Computed values

Compound; Space group; Case; Method; Remark; Result; measured
ordered GaP₀.₅Sb₀.₅; R3m; -; HSE06; -; calculated band gap E_g 0.3 eV; -
YCo₃B₂ (yttrium cobalt boride); P6/mmm; pressure: 10 GPa; HSE06; -; density of states within about 0.2 eV of the Fermi energy 0.294 states/eV per atom; -
CsInTe₂ (cesium indium telluride); I4̄m2; -; PBEsol; -; effective mass of electrons 0.13 m0; -
CsNaPdH₂ (cesium sodium palladium hydride); I4mm; +0.75% (001) biaxial strain; PBEsol; doubtful; "ε_∞ (isotropic average) 8.062; long-wavelength refractive index n_∞ averaged over polarisation directions 2.839"; -
NaGaO₂ (sodium gallate); R3̄m; -; HSE06; -; optical transition energy (median) 9.096 eV; -
Co₃GeAl₂; P4/mmm; -; PBEsol+DMFT; -; calculated band gap E_g 0.0 eV; -
ScAgNiSn intermetallic; F4̄3m; -; HSE06; -; "density of states within about 0.2 eV of the Fermi energy 0.276 states/eV per atom; average band velocity magnitude at E_F 6.106 10⁵ m/s; VRH shear modulus G 31.39 GPa; Hill-averaged Young's modulus 86.22 GPa; c11 128.4 GPa; c12 106.1 GPa"; -
Hf₃MoRu₂ intermetallic; P4/mmm; -; PBEsol; -; "c33 338.1 GPa; c44 81.40 GPa; Hill-averaged Poisson ratio 0.308; longitudinal wave speed c_L in a polycrystal 4.808 km/s; polycrystalline transverse sound velocity 2.532 km/s; elastic-constant Debye temperature T_D 328.4 K"; -
La2InFeO6; R-3; -; PBEsol; not the ground state; formation energy -2.4 eV per atom; -
CoPt8; I4/mmm; -; LDA; -; magnetic moment per atom 0.4 μB/atom; -
MgSc₂GeO₆; R3; -; r2SCAN+D3(BJ)-ATM; doubtful: it includes the strain energy of another functional's geometry; formation energy -3.1 eV per atom; -
baddeleyite-type titanium dioxide; P2₁/c; -; r2SCAN+rVV10; -; calculated smallest valence-to-conduction band gap at the same k-point 2.713 eV; TiO2 (anatase, I41/amd): smallest direct gap 3.98 eV (experiment quoted from earlier work)